Simulation summary

Q: What does DFT (r2SCAN) give for RhCu6Au (space group Cmcm, orthorhombic)?
A: The volume is 12.6 Å³/atom.

Q: What does DFT (r2SCAN) give for LaCoGa2Ge (space group I4mm, tetragonal)?
A: The volume is 18.8 Å³/atom.

Task: estimate the VASP (LDA) result for Sn knocked out of GaAs at −1.5% strain.
Answer: displacement threshold 13.1 eV, least electron energy that displaces 483 keV, energy of the Frenkel pair 5.27 eV and pair's relaxation volume -4.16 Å³

Task: estimate the hybrid DFT (HSE06) result for half-Heusler HfRhSb (space group F-43m, cubic).
Answer: calculated band gap 1.48 eV

Task: estimate the r2SCAN+rVV10 result for Th3N4 (space group R-3m, rhombohedral).
Answer: volume 16.8 Å³/atom
Experimentally, it has a volume of 16.96 Å³/atom (diffraction).

Q: What does HSE06+D3 give for TlBi2O2Cl5 (space group C2/m, monoclinic)?
A: The volume is 22.2 Å³/atom.

Task: estimate the r2SCAN+rVV10 result for YAgS2 (space group Pnma, orthorhombic).
Answer: volume 22.4 Å³/atom

Task: estimate the HSE (33% exact exchange) defect energies in mass action result for GaP:Be ([Be] = 10^18 cm⁻³, growth temperature 600 °C, anion share 0.7).
Answer: log10 of the holes per cm³ 17.91, log10 of the solubility per cm³ 17.48 and supersaturation 0.178 eV

Q: What does DFT (PBE) give for Li2PtAl (space group F-43m, cubic)?
A: The magnetic moment is 0.00 μB/atom.

Q: What does DFT (PBE) give for the HO-Si(NH)(NH)-CH2-Si-H dimer structure (ε = +2%)?
A: The strain and crowding energy is 1.46 eV per dimer and the ionisation energy is 3.92 eV.

Q: What does DFT (r2SCAN) give for Ni3B (space group Pnma, orthorhombic)?
A: The volume is 9.1 Å³/atom.
Measurements on it find a volume of 9.48 Å³/atom (293 K, diffraction).

Task: estimate the DFT (r2SCAN) result for LiPmF4 (space group I41/a).
Answer: formation energy -4.04 eV/atom

Task: estimate the DFT (r2SCAN) result for InOF (space group Fddd, orthorhombic).
Answer: shear modulus 64 GPa and Young's modulus 170 GPa

Task: estimate the DFT (r2SCAN) result for ErNiIn2 (space group Cmcm, orthorhombic).
Answer: density 9.38 g/cm³, energy above competing phases -17 meV/atom and states at Fermi level 0.39 per eV per atom

Task: estimate the DFT (PBE) result for the −1%-strained surface terminated by H3C–Si–Si(O)(O)–NH2 dimers.
Answer: strain and crowding energy 0.78 eV per dimer and ionisation energy 3.47 eV

Task: estimate the r2SCAN+rVV10 result for PbVO3Cl(010) surface (space group Pca2_1, orthorhombic).
Answer: semilocal ionisation energy 7.59 eV and semilocal electron affinity 5.66 eV